compound, space group, case, functional, result, experimental value
Al2 Ga1 V3 Zn6, "C2/m, monoclinic", -, DFT-r2SCAN, unit-cell parameter a 9.392 angstrom; b-axis length 5.324 angstrom; length of lattice vector c 6.585 angstrom; crystallographic density D_x 6.747 g cm⁻³; average nearest-neighbor distance 2.655 angstrom; conventional unit-cell parameter β 91.48 deg, -
Ge3 Si1, "Pmma, orthorhombic", +3% (010) biaxial strain, DFT-r2SCAN, unit-cell parameter a 4.089 angstrom; b-axis length 3.924 angstrom; length of lattice vector c 11.52 angstrom; crystallographic density D_x 4.418 g cm⁻³; average nearest-neighbor distance 2.450 angstrom; minimum first-shell coordination distance d_min of Si 2.430 angstrom, -
MgCd3SSe3, R3m, +1% biaxial strain in the (0001) plane, DFT-HSE06, unit-cell parameter a 4.308 angstrom; length of lattice vector c 41.44 angstrom; crystallographic density D_x 4.715 g cm⁻³; average nearest-neighbor distance 2.596 angstrom; minimum first-shell coordination distance d_min of Mg 2.580 angstrom; longest Mg–X distance (X = first-shell neighbor) 2.605 angstrom, -
Cu1 La3 Se7 Sn1, "P63, hexagonal", -, DFT-r2SCAN, unit-cell parameter a 10.77 angstrom; length of lattice vector c 6.371 angstrom; crystallographic density D_x 5.973 g cm⁻³; average nearest-neighbor distance 2.584 angstrom; minimum first-shell coordination distance d_min of Sn 2.492 angstrom; longest Sn–X distance (X = first-shell neighbor) 2.541 angstrom, "a = 10.721, c = 6.277 Å (hexagonal), density 6.1208 g/cm³ (hexagonal, calculated from X-ray cell)"
Hf2 Se4 Ta1 Te2, "P3m1, trigonal", uniaxial strain ∥ [1-100]: +0.5%, r2SCAN+D3(BJ), unit-cell parameter a 3.745 angstrom; length of lattice vector c 19.26 angstrom; crystallographic density D_x 7.895 g cm⁻³; average nearest-neighbor distance 2.687 angstrom; minimum first-shell coordination distance d_min of Hf 2.638 angstrom; longest Hf–X distance (X = first-shell neighbor) 2.866 angstrom, -
C38-type MnAlGe, -, uniaxial strain ∥ [001]: +1%, DFT-r2SCAN, unit-cell parameter a 3.849 angstrom; length of lattice vector c 6.037 angstrom; crystallographic density D_x 5.739 g cm⁻³; average nearest-neighbor distance 2.536 angstrom; minimum first-shell coordination distance d_min of Mn 2.570 angstrom; longest Mn–X distance (X = first-shell neighbor) 2.722 angstrom, "unstrained MnAlGe (P4/nmm): a = 3.914 Å; unstrained MnAlGe (tetragonal, P4/nmm): density 5.65 g/cm³"
Mg2CdP2, P3m1, -, DFT-r2SCAN, unit-cell parameter a 4.157 angstrom; length of lattice vector c 6.652 angstrom; crystallographic density D_x 3.720 g cm⁻³; average nearest-neighbor distance 2.616 angstrom, -
Al1 As2 Ga3 In1 Sb3, "Cm, monoclinic", at a pressure of 3 GPa, DFT-HSE06, unit-cell parameter a 13.88 angstrom; b-axis length 4.198 angstrom; length of lattice vector c 10.32 angstrom; crystallographic density D_x 5.485 g cm⁻³; average nearest-neighbor distance 2.526 angstrom; minimum first-shell coordination distance d_min of In 2.732 angstrom, -
Al3 Ga1 P1 Sb3, "R3m, rhombohedral", -, DFT-r2SCAN, unit-cell parameter a 4.250 angstrom; length of lattice vector c 41.64 angstrom; crystallographic density D_x 4.184 g cm⁻³; average nearest-neighbor distance 2.554 angstrom, -
Mo2 P3, "P-6m2, hexagonal", +0.75% (0001) biaxial strain, DFT-r2SCAN, unit-cell parameter a 3.336 angstrom; length of lattice vector c 8.169 angstrom; crystallographic density D_x 6.008 g cm⁻³; average nearest-neighbor distance 2.327 angstrom; minimum first-shell coordination distance d_min of Mo 2.408 angstrom; longest Mo–X distance (X = first-shell neighbor) 2.473 angstrom, -
B1 Mg1, "R-3m, rhombohedral", -, DFT-r2SCAN, unit-cell parameter a 3.120 angstrom; length of lattice vector c 17.90 angstrom; crystallographic density D_x 2.318 g cm⁻³; average nearest-neighbor distance 2.123 angstrom, -
Al1 B2 Ga1 P4, "Pm, monoclinic", -2.4% (100) biaxial strain, DFT-HSE06, unit-cell parameter a 6.124 angstrom; b-axis length 3.436 angstrom; length of lattice vector c 6.103 angstrom; crystallographic density D_x 3.293 g cm⁻³; average nearest-neighbor distance 2.046 angstrom; minimum first-shell coordination distance d_min of P 1.938 angstrom, -